First-principles data

orthorhombic CaH2, (010) in-plane biaxial strain of -0.8% | GGA-PBE | a-axis lattice constant: 5.854 angstrom | b: 3.587 angstrom | c: 6.711 angstrom | density ρ: 1.984 g/cm³ | nearest-neighbor distance averaged over all atoms: 2.282 angstrom | smallest first-neighbour distance of calcium: 2.237 angstrom [experiment: CaH2 (Pnma): a = 5.925, b = 3.581, c = 6.776 Å (diffraction, on the paper's own axes); unstrained CaH2 (distorted PbCl2 type, Pnma): density 1.9 g/cm³]
AgCrS2 (P-3m1), with the lattice vectors of NaCrS2 | PBEsol+U | maximum spin magnetic moment on a single atom: 2.962 μ_B [experiment: unstrained AgCrS2 (R3m): ordered moment 2.66 μB (for Cr, 1.5 K, neutron powder diffraction)]
Ga4PAs3 (P3m1) | r²SCAN | cell volume per atom: 22.1 Å^3/atom
GeC3O8 (C2) | GGA-PBEsol | hole effective mass (harmonic mean over directions): 2.057 m_e
TiCd (P4/nmm) | GGA-PBEsol | a-axis lattice constant: 2.867 angstrom | c: 8.875 angstrom | density ρ: 7.299 g/cm³ | nearest-neighbor distance averaged over all atoms: 2.837 angstrom [experiment: a = 2.904, c = 8.954 Å (B11)]
Li2TaNbAs2Cl2 (P-6m2) | PBE+D3(BJ) | cell volume per atom: 16.3 Å^3/atom
ScHF2 (P4/mmm) | GGA-PBEsol | formation energy from the elements: -2.75 eV per atom
BiTaC2 (R3m) | DFT-LDA (remark: doubtful: the cell is unstable against strain in DFT) | elastic stiffness c11: 211.4 GPa | elastic stiffness c12: 90.26 GPa | elastic stiffness c13: 16.20 GPa | elastic stiffness c33: 45.22 GPa | elastic stiffness c44: -12.40 GPa